First-principles data

We ran PET-OMat-S (machine-learned potential) on ThSi2-type yttrium disilicide (+3.6% biaxial strain in the (001) plane) and found that its volume is 19.4 Å³ per atom. Experiment gives unstrained YSi2 (P6/mmm) a volume of 17.53 Å³/atom (diffraction).
We ran PBEsol on tetragonal GdCoAl₅ in P4/mmm and found that its volume is 16.9 Å³ per atom.
We ran r2SCAN on tetragonal HfRhIn₅ in P4/mmm and found that its volume is 21.6 Å³ per atom.
We ran r2SCAN on InGa4P2As3 in Imm2 and found that its lattice constant a is 3.999 Å, its lattice constant b is 4.008 Å, its lattice constant c is 28.45 Å, its density is 4.956 g/cm³ and its mean distance to the nearest neighbour is 2.435 Å.
We ran r2SCAN on Ba3Ga2Ge2 in Immm (-1.2% biaxial strain in the (001) plane) and found that its longest distance from Ge to its first shell of neighbours is 2.568 Å and its strain normal to the (001) plane is 0.803 %.
When orthorhombic Zr₂TiCo₂Si₃ in Cmc2₁ is calculated with PBEsol, the density of states within about 0.4 eV of the Fermi level is 0.782 states/eV per atom.
When rhombohedral In₆AlAs₆Bi in R3m is calculated with HSE06 (remark: doubtful: it includes the strain energy of another functional's geometry), the energy of formation is -0.31 eV per atom.
We ran PET-OMAD-S (machine-learned potential) on delta′-niobium(III) nitride in P6₃/mmc (+2.25% shear strain between [0001] and [1-100]) and found that its energy relative to the unstrained cell is 2.978 meV/atom and its shear stress is 4.109 GPa.
When rhombohedral Ta₃WSeTe₇ in R3m is calculated with r2SCAN+rVV10, the energy of formation is -0.34 eV per atom.
We ran BEEF-vdW on trigonal TiMnTe₄ in P3̄m1 and found that its density of states within about 0.2 eV of the Fermi level is 0.628 states/eV per atom, its spin polarisation near the Fermi level is 14.59 %, its largest spin moment on one atom is 3.169 μB, its magnetocrystalline anisotropy (positive for an easy axis) is 0.318 meV/atom, its magnetocrystalline anisotropy per volume (positive for an easy axis) is 1.810 MJ/m³ and its orbital moment of the most magnetic element is 0.076 μB.
When rhombohedral Cd₂Zn₃S₂Te₃ in R3m is calculated with Stillinger-Weber (force field), the shear modulus (Hill average) is 27.77 GPa, the Young's modulus (Hill average) is 72.80 GPa, the elastic constant C11 is 106.6 GPa, the elastic constant C12 is 48.12 GPa, the elastic constant C13 is 40.94 GPa and the elastic constant C33 is 104.3 GPa.
We ran PET-MAD-S 1.6+D3(BJ) (machine-learned potential) on tetragonal ZrSnS₄ in P4̄m2 (-2% uniaxial strain along [001]) and found that its volume is 23.2 Å³ per atom.
We ran PBEsol on trigonal Sr₂In₆Si in P3̄m1 and found that its volume is 26.2 Å³ per atom.
We ran LDA on AlB2-type titanium diboride in P6/mmm and found that its volume is 8.2 Å³ per atom. In experiments on it, the volume is 8.55 Å³/atom (diffraction).
When AlTe in Fm-3m is calculated with AM05, the calculated band gap is 0.00 eV.
We ran LDA+SOC on trigonal NbSnS₂Se₂ in P3̄m1 and found that its density of states within about 0.2 eV of the Fermi level is 0.410 states/eV per atom.